Computed values

Formula  Space group  System  Method  Remark  Result  experiment
orthorhombic WPdSi  Pnma, orthorhombic  -  AM05  -  density of states within about 0.4 eV of the Fermi energy 0.611 states/eV per atom  -
orthorhombic NiPd3Au3Al  Ama2, orthorhombic  -  SG4  doubtful  density of states within about 0.4 eV of the Fermi energy 0.512 states/eV per atom  -
tetragonal CoAuAgIn  I-4m2, tetragonal  pressurized to 3 GPa  r2SCAN+rVV10  doubtful  density of states within about 0.4 eV of the Fermi energy 0.375 states/eV per atom; maximum site-projected spin moment 1.891 Bohr magnetons  -
ZrMo3V2N6  P3m1  -  r2SCAN+rVV10  -  density of states within about 0.4 eV of the Fermi energy 0.440 states/eV per atom  -
orthorhombic WCoGe  Pnma, orthorhombic  -  DFT-PBEsol  -  density of states within about 0.4 eV of the Fermi energy 0.737 states/eV per atom  -
hexagonal NbNi3Ge2  P6_3/mmc, hexagonal  -  DFT (LDA)  -  density of states within about 0.4 eV of the Fermi energy 0.656 states/eV per atom  -
orthorhombic CoPd2  Immm, orthorhombic  AFM ↑↑↓↓  DFT-r2SCAN  -  density of states within about 0.4 eV of the Fermi energy 0.843 states/eV per atom; maximum site-projected spin moment 2.296 Bohr magnetons  -
trigonal Hf2Mn4Al3  P-3m1, trigonal  FM  DFT (LDA)  -  density of states within about 0.4 eV of the Fermi energy 0.841 states/eV per atom; DOS spin polarization near EF -47.86 %; maximum site-projected spin moment 1.200 Bohr magnetons  -
orthorhombic Pt5Cu2Al7  Cmmm, orthorhombic  -  BEEF-vdW  -  density of states within about 0.4 eV of the Fermi energy 0.244 states/eV per atom  -
monoclinic FeCSi  C2/m, monoclinic  non-spin-polarized  optB86b-vdW  -  density of states within about 0.4 eV of the Fermi energy 0.604 states/eV per atom  -
trigonal Bi3RuTi2O9  P-3m1, trigonal  -  DFT-r2SCAN  -  density of states within about 0.4 eV of the Fermi energy 0.249 states/eV per atom  -
monoclinic Ga3PAs2  C2/m, monoclinic  50% unlike-species pairs, C2/m ordering  DFT-PBEsol  -  density of states within about 0.4 eV of the Fermi energy 0.456 states/eV per atom; energy difference ΔE with respect to the C2/m arrangement having 56% dissimilar-atom pairs -4.413 meV/atom  -
hexagonal ZrMn6Ge6  P6/mmm, hexagonal  120° spin structure  rVV10  -  density of states within about 0.4 eV of the Fermi energy 1.037 states/eV per atom; maximum site-projected spin moment 1.929 Bohr magnetons; energy relative to the ferromagnetically initialized state 195.2 meV per Mn atom  ZrMn6Ge6 (P6/mmm): ordered moment = 2.15 μB (for Mn, 2 K, neutron powder diffraction)
orthorhombic WNbRe2Te8  Imm2, orthorhombic  -  DFT (LDA)  doubtful: the average over energy may be far from the value at the Fermi level itself, and can even change the other way  density of states within about 0.4 eV of the Fermi energy 0.585 states/eV per atom  -
orthorhombic AuIn2  Pnma, orthorhombic  under biaxial strain of +1.6% in the (100) plane, other dimensions fixed  DFT-PBEsol  -  density of states within about 0.4 eV of the Fermi energy 0.399 states/eV per atom; E_strained − E_unstrained 4.700 meV/atom; mean in-plane stress (negative in compression) 2.381 GPa  -
hexagonal Fe3SnTe2  P6_3/mmc, hexagonal  -  DFT-HSE06  -  density of states within about 0.4 eV of the Fermi energy 0.246 states/eV per atom; DOS spin polarization near EF -24.97 %; maximum site-projected spin moment 3.198 Bohr magnetons  -
Ti6AlGa2N3  C2/m  on the lattice of Zr6AlGa2N3  DFT-PBEsol  -  density of states within about 0.4 eV of the Fermi energy 0.630 states/eV per atom  -
orthorhombic CoPt2  Immm, orthorhombic  parallel spin alignment  vdW-DF2  -  density of states within about 0.4 eV of the Fermi energy 1.321 states/eV per atom; DOS spin polarization near EF -42.26 %; maximum site-projected spin moment 1.959 Bohr magnetons  -
trigonal Nb2SSeTe2  P3m1, trigonal  8% unlike-species pairs, P3m1 ordering  vdW-DF3-opt1  -  density of states within about 0.4 eV of the Fermi energy 0.712 states/eV per atom  -
trigonal VSiC2  P3m1, trigonal  -  HSE12s  -  density of states within about 0.4 eV of the Fermi energy 0.215 states/eV per atom  -
trigonal Ni2Cu7Sn3  P3m1, trigonal  pressurized to 20 GPa  OFR2  -  density of states within about 0.4 eV of the Fermi energy 0.290 states/eV per atom  -
tetragonal TaV2Nb2Si10  I4/mmm, tetragonal  -  DFT-PBEsol  -  density of states within about 0.4 eV of the Fermi energy 0.374 states/eV per atom  -
Sc4CSeS2  Fmmm  -  vdW-DF-C09  -  density of states within about 0.4 eV of the Fermi energy 0.369 states/eV per atom  -
Nb6C5P  P-31m  -  DFT-PBEsol  -  density of states within about 0.4 eV of the Fermi energy 0.471 states/eV per atom  -
tetragonal Rh3Ni3Ru2Al8  P4/mmm, tetragonal  (001) plane strained biaxially by +1%  HISS  -  density of states within about 0.4 eV of the Fermi energy 0.217 states/eV per atom; E_strained − E_unstrained 3.047 meV/atom; mean in-plane stress (negative in compression) 3.866 GPa  -
orthorhombic dimolybdenum carbide  -  (100) plane strained biaxially by +1.5%  DFT (LDA)  -  density of states within about 0.4 eV of the Fermi energy 0.569 states/eV per atom  -
orthorhombic FeCo2Rh  Pnma, orthorhombic  -  v2-sregTM  -  density of states within about 0.4 eV of the Fermi energy 1.259 states/eV per atom; DOS spin polarization near EF -26.77 %; maximum site-projected spin moment 2.691 Bohr magnetons  -
monoclinic Cd2Ga2Sn3  C2/c, monoclinic  75% unlike-species pairs, P-1 ordering  DFT-PBEsol  -  density of states within about 0.4 eV of the Fermi energy 0.438 states/eV per atom; ω_max(Γ) of the simulation cell 147.4 cm-1; energy difference ΔE with respect to the P-1 arrangement having 50% dissimilar-atom pairs 1.060 meV/atom  -
cubic In3S4  Fd-3m, cubic  -  DFT (LDA)  -  density of states within about 0.4 eV of the Fermi energy 0.331 states/eV per atom  -
Hf6Co4Cu5Au  Amm2  -2.4% uniaxial strain along [001]  MS0  -  density of states within about 0.4 eV of the Fermi energy 0.729 states/eV per atom  -
orthorhombic Ti2Mn2Ir2GaSi  C222, orthorhombic  parallel spin alignment  DFT-r2SCAN  -  density of states within about 0.4 eV of the Fermi energy 0.538 states/eV per atom; DOS spin polarization near EF -72.43 %; maximum site-projected spin moment 0.620 Bohr magnetons  -
trigonal Sn5S6Te4  P3m1, trigonal  (0001) plane strained biaxially by -1.6%  r2SCAN+D3(BJ)  -  density of states within about 0.4 eV of the Fermi energy 0.285 states/eV per atom; mean in-plane stress (negative in compression) -1.852 GPa  -